Calculated properties

When a sheet of ZrTiSn2Se8 (on the lattice of ZrTiSn2S8) is calculated with DFT-LDA, the IP is 5.37 eV. We ran Tersoff (force field) on GeSi3 (Imm2) (+0.5% biaxial strain in the (010) plane) (remark: without LO-TO splitting) and found that its highest-frequency Γ mode without LO–TO splitting is 520 cm^-1. As measured, Si0.75Ge0.25 (diamond-type random alloy, Fd-3m) has a highest zone-centre phonon of 502 cm⁻¹ (film, 300 K, Raman scattering). When Al2TeSe (R3m) is calculated with PET-OMAD-S+D3(BJ) (machine-learned potential), the c44 is 10.65 GPa. We ran DFT (PBE) on PbSn4Te5 (I4/mmm) (+3% uniaxial strain along [100], other dimensions held) and found that its E(ε) − E(0) is 6.639 meV per atom and its σ_uniaxial (tensile > 0) is 2.025 GPa. We ran DFT (PBEsol) on NiSb2 (Pnnm) and found that its lattice parameter along the a axis is 5.145 angstrom, its length of lattice vector b is 6.281 angstrom, its length of lattice vector c is 3.833 angstrom, its density is 8.103 g/cc and its mean nearest-neighbour distance is 2.517 angstrom. In experiments on NiSb2 (Pnnm), a = 5.17, b = 6.31, c = 3.83 Å (on the paper's own axes) and the density is 7.984 g/cm³ (marcasite, 298 K). When BiSbTe3 (Cm) is calculated with DFT-LDA (remark: doubtful: it includes the strain energy of another functional's geometry), the E_form is -0.11 eV atom⁻¹. We ran DFT (PBE) on Zr2HfS6 (P-3m1) and found that its density is 5.022 g/cc, its mean nearest-neighbour distance is 2.695 angstrom, its lattice parameter along the a axis is 4.420 angstrom, its length of lattice vector c is 10.81 angstrom and its mean distance d_avg of the 4 nearest atoms from the S site is 2.706 angstrom. When ordered Sn0.5Ge0.5N (I-42d) is calculated with r2SCAN meta-GGA (remark: doubtful), the electronic density of states near the Fermi level (within about 0.2 eV) is 0.024 states/eV per atom. We ran DFT (PBE) on Ag2Cu3NiSn2 (R3m) and found that its E_form is 0.08 eV atom⁻¹. We ran r2SCAN+rVV10 on SnMoS4 (P-6m2) (+1.2% biaxial strain in the (0001) plane) and found that its E(ε) − E(0) is 4.350 meV per atom and its average in-plane normal stress (+ tensile, − compressive) is 2.884 GPa. When BaSr2O3 (P-3m1) is calculated with rigid-ion Morse (force field), the c44 is 52.96 GPa, the Poisson's ratio (Hill) is 0.274, the aggregate compressional wave velocity V_P is 4.633 km s⁻¹, the S-wave velocity of the polycrystalline material is 2.584 km s⁻¹ and the Debye temperature from elastic wave velocities is 325.7 K. We ran rev-vdW-DF2 on SnGeS2 (Pmc21) and found that its average volume per atom is 22.6 Å3/atom.